Simulation summary

bcc bismuth by r²SCAN -> density of states N(E) averaged over approximately EF ± 0.2 eV 0.638 states/eV per atom, mean Fermi speed 13.94 10⁵ m/s
Ta4NbC5 (space group P-6m2) by r²SCAN -> density of states N(E) averaged over approximately EF ± 0.2 eV 0.772 states/eV per atom, Hill-averaged shear modulus GH 132.9 GPa, E_Hill 347.3 GPa, elastic tensor component C11 528.3 GPa, elastic tensor component C12 175.5 GPa, elastic tensor component C13 135.0 GPa
rhombohedral ZnCdO2 (space group R-3m, #166) by GGA-PBE (remark: doubtful) -> density of states N(E) averaged over approximately EF ± 0.2 eV 0.016 states/eV per atom
Co2NiCu (space group Pmm2), -3.6% biaxial strain in the (001) plane by GGA-PBEsol -> density of states N(E) averaged over approximately EF ± 0.2 eV 1.043 states/eV per atom, mean Fermi speed 2.497 10⁵ m/s, near-EF spin polarization -68.58 %, largest single-site spin moment (m_max) 1.555 μB, E_strained − E_unstrained 33.23 meV atom⁻¹, average in-plane stress (tensile positive) -14.10 GPa
Pb3Ge5 (space group P3m1) by RPBE -> density of states N(E) averaged over approximately EF ± 0.2 eV 0.325 states/eV per atom
hexagonal Co5Pd (space group P-6m2, #187), biaxially strained by +1.2% in the (11-20) plane by GGA-PBE -> density of states N(E) averaged over approximately EF ± 0.2 eV 0.969 states/eV per atom, near-EF spin polarization -66.26 %, largest single-site spin moment (m_max) 1.783 μB, E_strained − E_unstrained 3.333 meV atom⁻¹, average in-plane stress (tensile positive) 3.976 GPa
orthorhombic Ti2ZrTaSi4 (space group Pmmm, #47) by WC -> density of states N(E) averaged over approximately EF ± 0.2 eV 0.571 states/eV per atom
orthorhombic NiCoMn2 (space group Pmmm, #47) by PW91 (remark: not the ground state) -> density of states N(E) averaged over approximately EF ± 0.2 eV 1.284 states/eV per atom, near-EF spin polarization 46.44 %, largest single-site spin moment (m_max) 1.204 μB
tetragonal CdLa2SiO6 (space group P4/mmm, #123) by WC (remark: doubtful) -> density of states N(E) averaged over approximately EF ± 0.2 eV 0.060 states/eV per atom
TlGaTe2 (space group R-3m) by GGA-PBE -> density of states N(E) averaged over approximately EF ± 0.2 eV 0.261 states/eV per atom
hexagonal NbTaN2 (space group P-6m2, #187), biaxially strained by +2% in the (0001) plane by DFT-LDA -> density of states N(E) averaged over approximately EF ± 0.2 eV 0.217 states/eV per atom, mean Fermi speed 4.629 10⁵ m/s
hexagonal ZrHfN2 (space group P-6m2, #187) by revTPSS -> density of states N(E) averaged over approximately EF ± 0.2 eV 0.268 states/eV per atom
rhombohedral NiIrSi4 (space group R-3m, #166) by r²SCAN -> density of states N(E) averaged over approximately EF ± 0.2 eV 0.184 states/eV per atom
cubic PtAl2 (space group Fm-3m, #225), constrained to the Al2Cu lattice by r²SCAN -> density of states N(E) averaged over approximately EF ± 0.2 eV 0.358 states/eV per atom, mean Fermi speed 10.60 10⁵ m/s, Hill-averaged shear modulus GH 46.04 GPa, E_Hill 128.5 GPa, elastic tensor component C11 259.0 GPa, elastic tensor component C12 178.4 GPa
tetragonal MnCaSi (space group P4/nmm, #129) by GGA-PBEsol -> density of states N(E) averaged over approximately EF ± 0.2 eV 0.733 states/eV per atom, near-EF spin polarization -1.46 %, largest single-site spin moment (m_max) 1.895 μB; vs experiment: ordered moment = 2.84 μB (powder, for Mn, neutron diffraction)
hexagonal indium (space group P6/mmm, #191) by DFT-LDA -> density of states N(E) averaged over approximately EF ± 0.2 eV 0.487 states/eV per atom, mean Fermi speed 12.14 10⁵ m/s
rhombohedral Hg2SSe (space group R-3m, #166) by GGA-PBE -> density of states N(E) averaged over approximately EF ± 0.2 eV 0.510 states/eV per atom, mean Fermi speed 4.965 10⁵ m/s
cubic Laves phase V2Hf, biaxially strained by +2% in the (001) plane by rSCAN -> density of states N(E) averaged over approximately EF ± 0.2 eV 2.076 states/eV per atom
orthorhombic PtHfSi4 (space group Amm2, #38), pressure: 4 GPa by BLYP -> density of states N(E) averaged over approximately EF ± 0.2 eV 0.458 states/eV per atom
1T'-TaTe2 (space group C2/m), -1% uniaxial strain along [100] by DFT-LDA -> density of states N(E) averaged over approximately EF ± 0.2 eV 0.360 states/eV per atom
monoclinic CuAu2Co (space group C2/m, #12), applied [100]–[010] shear of +6.75% by GGA-PBE -> density of states N(E) averaged over approximately EF ± 0.2 eV 0.957 states/eV per atom, mean Fermi speed 2.736 10⁵ m/s, near-EF spin polarization -70.92 %, largest single-site spin moment (m_max) 1.740 μB
cubic AlMn3C (space group Pm-3m, #221), pressure: 5 GPa by RPBE -> density of states N(E) averaged over approximately EF ± 0.2 eV 0.775 states/eV per atom, near-EF spin polarization -41.93 %, largest single-site spin moment (m_max) 1.380 μB; vs experiment: AlMn3C (perovskite type, Pm-3m) at ambient pressure: ordered moment = 1.25 μB (for Mn)
trigonal InAlAsBi (space group P3m1, #156) by WC -> density of states N(E) averaged over approximately EF ± 0.2 eV 0.173 states/eV per atom, mean Fermi speed 3.295 10⁵ m/s
rhombohedral Mo3Sb2 (space group R-3m, #166), pressure: 6 GPa by RPBE -> density of states N(E) averaged over approximately EF ± 0.2 eV 0.758 states/eV per atom
rock-salt TiN (space group Fm-3m), +1.5% uniaxial strain along [111], other dimensions held by GGA-PBEsol -> density of states N(E) averaged over approximately EF ± 0.2 eV 0.409 states/eV per atom, mean Fermi speed 7.235 10⁵ m/s, E_strained − E_unstrained 3.402 meV atom⁻¹, uniaxial stress (tension positive) 7.547 GPa
cubic Hg4Ni (space group Im-3m, #229) by r²SCAN -> density of states N(E) averaged over approximately EF ± 0.2 eV 0.228 states/eV per atom
hexagonal Hf2P (space group P-62m, #189), biaxially strained by +1.5% in the (0001) plane by PW91 -> density of states N(E) averaged over approximately EF ± 0.2 eV 0.816 states/eV per atom
tetragonal Al3GaS4 (space group I-42m, #121) by rev-vdW-DF2 -> density of states N(E) averaged over approximately EF ± 0.2 eV 0.056 states/eV per atom
rhombohedral In4PAsSb2 (space group R3m, #160) by r²SCAN+rVV10 (remark: doubtful) -> density of states N(E) averaged over approximately EF ± 0.2 eV 0.024 states/eV per atom
T-lanthanum cuprate (space group I4/mmm, #139), biaxially strained by +3.6% in the (110) plane by LAK -> density of states N(E) averaged over approximately EF ± 0.2 eV 0.123 states/eV per atom
cubic lanthanum hexaboride (space group Pm-3m, #221), constrained to the CaB6 lattice by GGA-PBEsol -> density of states N(E) averaged over approximately EF ± 0.2 eV 0.128 states/eV per atom, Hill-averaged shear modulus GH 135.1 GPa, E_Hill 325.1 GPa, elastic tensor component C11 492.4 GPa, elastic tensor component C12 27.68 GPa, elastic tensor component C44 92.43 GPa; vs experiment: unstrained LaB6 (Pm-3m): Young's modulus = 479 GPa (298 K), C11 = 474 GPa (single crystal, 200 K, ultrasonic), C12 = 18 GPa (single crystal, 200 K, ultrasonic), C44 = 90.1 GPa (single crystal, 300 K, sound velocity)
rhombohedral ZrTi2PbO6 (space group R32, #155) by GGA-PBEsol -> density of states N(E) averaged over approximately EF ± 0.2 eV 0.505 states/eV per atom, near-EF spin polarization 52.82 %, largest single-site spin moment (m_max) 0.497 μB